DFT results

With SCAN, we obtain for Al3B5C (Amm2) (+3% biaxial strain in the (001) plane) a DOS near EF (about ±0.2 eV) of 0.166 states/eV per atom.
Calculations on GeSiCSn (P3m1) with DFT-PBEsol yield a DOS near EF (about ±0.2 eV) of 0.067 states/eV per atom.
Calculations on YScIn₄N₆ (Cm) with PET-OMAD-S (machine-learned potential) yield a bulk elastic modulus of 128 GPa.
With DFT-PBEsol, we obtain for NaLiMn4S8 (F-43m) (+1% biaxial strain in the (110) plane, other dimensions held) (remark: doubtful) a DOS near EF (about ±0.4 eV) of 0.506 states/eV per atom and a spin polarization around the Fermi energy of -81.56 %.
With PBE0@PBE, we obtain for ordered In₀.₅Al₀.₅P (P4̄m2) a calculated minimum direct energy gap of 3.158 eV. As measured, In0.5Al0.5P (alloy, F-43m) has a smallest direct gap of 2.69 eV (film, 5 K).
Calculations on Ta₁₁V₂Co₁₃ (R3̄m) with DFT-PBE yield a highest spin magnetic moment among all atomic sites of 1.190 μ_B.
Calculations on NbZr₂CN₂ (I4mm) with DFT-PBE yield a calculated band-gap energy of 0.00 eV.
Calculations on BaYbPCl (R3m) (constrained to the BaYbPBr lattice) with DFT-PBE yield an average nearest-neighbor distance of 3.050 Å and a ⟨dNN⟩ (Cl site, 6-fold coordination) of 3.358 Å.